crystal & space group & case & theory & E$_{vac}$ − E$_{CBM}$ [eV] & experiment \\
\hline
cadmium monosulfide (CdS) & - & (110)-oriented film, about 10 Å thick, with tellurium in place of the outermost sulfur & DFT (PBEsol) & 4.06 & - \\
GeSiO4 & Cmmm & (100) surface, 12.3 Å film & WC & 5.23 & - \\
HfThSi$_{2}$O$_{8}$ (100) surface & I$\bar{4}$m2 & 3.4 Å thick film & r2SCAN meta-GGA & 3.00 & - \\
InGa2As3 & Cmc21 & (010) surface, 3.5 Å film & HSE06@PBE & 3.29 & - \\
body-centered tetragonal zinc monoxide (100) surface & - & 5.5 Å thick film & HSE06@PBE & 3.71 & ZnO (phase not stated): electron affinity 4.1 eV (from conduction band level relative to vacuum) \\
ordered PbS$_{0.5}$Te$_{0.5}$ (010) surface & C2/m & 4.4 Å thick film & DFT (PBE) & 3.26 & - \\
MoSSe & Pnma & ultrathin sheet, 1L & HSE06@PBE & 3.62 & - \\
α-LiFeO2-type lithium indate (110) surface & - & 7.7 Å thick film & HSE06@PBE & 3.57 & - \\
rock-salt CaSe & Fm-3m & (001) surface, 11.9 Å film & BLYP & 2.29 & CaSe (Fm-3m): electron affinity 2.32 eV (temperature dependence of conductivity and thermionic emission) \\
AlBN2 & P3m1 & (11-20) surface, 4.3 Å film & DFT (PBE) & 3.06 & - \\
Ga$_{2}$AlAs$_{3}$ (010) surface & Imm2 & 18.3 Å thick film & PW91 & 3.99 & - \\
HgTe & F-43m & (110) surface, 4.6 Å film & PW91 & 3.56 & HgTe (F-43m): electron affinity 5.5 eV \\
AlBAs$_{2}$ (11$\bar{2}$0) surface & R3m & 16.7 Å thick film & HSE06@PBE & 4.08 & - \\
alpha-lithium metagallate (11$\bar{2}$0) surface & - & 8.7 Å thick film & r2SCAN+D3(BJ) & 2.88 & - \\
orthorhombic tridymite (silicon(IV) oxide) & C222$_{1}$ & (110) surface plane, 13.1 Å thick film & DFT (PBE) & 4.59 & SiO2 (amorphous): electron affinity 0.9 eV (298 K) \\
wurtzite cadmium(II) selenide (10$\bar{1}$0) surface & P6$_{3}$mc & 15.2 Å thick film & DFT (PBE) & 4.70 & CdSe (P63mc): electron affinity 4.87 eV (photoemission ionisation energy minus band gap) \\